Computed values

Cu on the Mg site (site 3 of 3) in monoclinic Zn2Cd2Mg3O7 (No. 8) (1 in 9) was studied in HISS, where its theoretical largest spacing between adjacent energy levels near the Fermi level equals 3.164 eV, its theoretical E_LUMO − E_HOMO equals 3.164 eV, its net spin magnetization integrated over the cell equals 1 μ_B and its highest spin magnetic moment among all atomic sites equals 0.809 μ_B.
When RuB2 (Pmmn) is measured, the Young's modulus is 366 GPa (polycrystal, nanoindentation) and the Debye temperature is 701 K (orthorhombic, ceramic, calorimetric, heat capacity). Within MACE-MPA-0 (machine-learned potential), RuB2 (Pmmn) is found to have a VRH shear modulus G of 172.3 GPa, a Young's modulus (Voigt–Reuss–Hill average) of 434.4 GPa, a Hill-averaged Poisson ratio of 0.261, a longitudinal sound speed in the polycrystalline material of 8.346 km/s, a vt (polycrystal) of 4.749 km/s and a θD^el of 758.7 K.
Within r²SCAN, a (001) slab of monoclinic Zn2Mg (No. 15) (9.6 Å film) is found to have a γ_surf of 0.52 J m⁻².
Within r2SCAN+D3(BJ), Sn on the S site in 2H-TaS2 (1 in 16) is found to have a cell parameter a of 3.303 angstrom, a cell parameter along the c axis of 11.96 angstrom, a ⟨d⟩ from the doped site to its 3 NNs of 2.661 angstrom and a ΔV_atom/V_atom of -2.189 %.
Within r2SCAN+SOC, a neutral N interstitial in CaPt2O4 (P42/mmc) (28-atom cell) is found to have a D(E) averaged from about 0.4 eV below to about 0.4 eV above EF of 0.377 states/eV per atom.
Ge on the N site (5-fold site) in orthorhombic K2BC3N3 (No. 43) (1 in 12) was studied in PBEsol, where its theoretical E_LUMO − E_HOMO equals 0.288 eV.
Within HSE06, a (010) slab of orthorhombic Ge5Si3C2 (No. 44) (3.6 Å film) is found to have a theoretical energy band gap of 0.00 eV.
Within HSE06, Mg5Hf3 (P4/mmm) is found to have a D(E) averaged from about 0.2 eV below to about 0.2 eV above EF of 0.483 states/eV per atom.